Calculated properties

V2AlO4 (Fd-3m)
functional: LDA
volume: 9.3 Å³/atom
measured: volume = 9.82 Å³/atom (diffraction)

CaMg2PBi (P3m1), +3.6% (11-20) biaxial strain
functional: GGA-PBEsol
calculated smallest direct gap: 0.167 eV

SiGe (P6_3mc), -4.5% (11-20) biaxial strain
functional: GGA-PBEsol
mean in-plane stress, positive in tension: -7.417 GPa

Ti3N2O3 (Cmcm), with the lattice vectors of Zr3N2O3
functional: PBE0
calculated band gap: 4.02 eV

Mg3ZnS4 (Pm-3m), -2.25% (001) biaxial strain
functional: RPBE
energy relative to the unstrained cell: 9.018 meV/atom
mean in-plane stress, positive in tension: -3.667 GPa

1T-hafnium(IV) selenide
functional: PET-MAD-S 1.6+D3(BJ) (machine-learned potential)
remark: without LO-TO splitting
highest zone-center phonon: 231 cm-1

defect chalcopyrite cadmium gallium sulfide
functional: GGA-PBEsol
lattice constant a: 5.517 Å
lattice constant c: 10.18 Å
density: 4.073 g/cm³
mean distance to the nearest neighbour: 2.319 Å
measured: a = 5.577, c = 10.08 Å (thiogallate), density = 3.94 g/cm³ (tetragonal chalcopyrite type, directly measured)

body-centered tetragonal zinc monoxide
functional: r²SCAN
calculated band gap: 1.19 eV
measured: ZnO (phase not stated): band gap = 3.4 eV (bulk, experimental value)